First-principles data

- rhombohedral ordered Ga0.5Al1.5PBi (R3m), (0001) in-plane biaxial strain of -1.5%: r²SCAN strain normal to the (0001) plane 0.686 %
- CaAu2GeS4 (I222): PET-OMat-S (machine-learned potential) lowest optical phonon at the zone centre (negative if imaginary) 34.10 cm⁻¹
- Ta2Pb (I4/mmm): PBEsol (remark: without LO-TO splitting) top optical phonon 162 cm-1
- Al3Rh2 (P-3m1): HSE06 volume 15 Å³/atom
- W6AlGe (Pm-3): r²SCAN+rVV10 calculated band gap 0.0 eV
- tetragonal C1 Hf3 N2 V1 (I4mm): MACE-MPA-0 (machine-learned potential) bulk modulus 218 GPa
- cubic Al1 Co1 Mo1 W1 (F-43m): HSE06 lowest optical phonon at the zone centre (negative if imaginary) 169.5 cm⁻¹
- tetragonal Ag2 Cd1 Te4 V1 (I-42m), uniaxial strain ε = -1.5% along [001]: SevenNet-0 (machine-learned potential) energy relative to the unstrained cell 0.286 meV/atom, uniaxial stress, positive in tension -0.188 GPa
- trigonal Cu2 Ni1 (P-3m1), uniaxial strain ε = +0.75% along [11-20]: CHGNet 0.3.0 (machine-learned potential) energy relative to the unstrained cell 0.264 meV/atom, uniaxial stress, positive in tension 1.002 GPa
- tetragonal ordered BeSn0.5Si0.5As2 (I-4): GW (G₀W₀@r²SCAN) calculated band gap 1.4 eV
- orthorhombic Bi2 Mg1 Sr2 (Cmc21): EV93 hole mass (harmonic mean over directions) 0.496 m_e
- SrLaPt2P2 (P-3m1): vdW-DF3-opt2 energy of formation -1.3 eV/atom
- beta-GaS (P63/mmc), uniaxial strain ε = -1.5% along [0001]: LDA volume 20 Å³/atom; vs expt.: unstrained GaS (P63/mmc): volume = 21.57 Å³/atom (diffraction)
- wurtzite ZnS (P63mc): Stillinger-Weber (force field) volume 20 Å³/atom; vs expt.: volume = 19.81 Å³/atom (diffraction)
- monoclinic Ag1 Ba2 Cu1 O3 (Cm): PBEsol mean electron mass 0.78 m_e
- hexagonal Nb1 O1 (P-6m2): PBEsol density of states within about 0.2 eV of the Fermi level 0.522 states/eV per atom, mean Fermi velocity 6.212 10⁵ m/s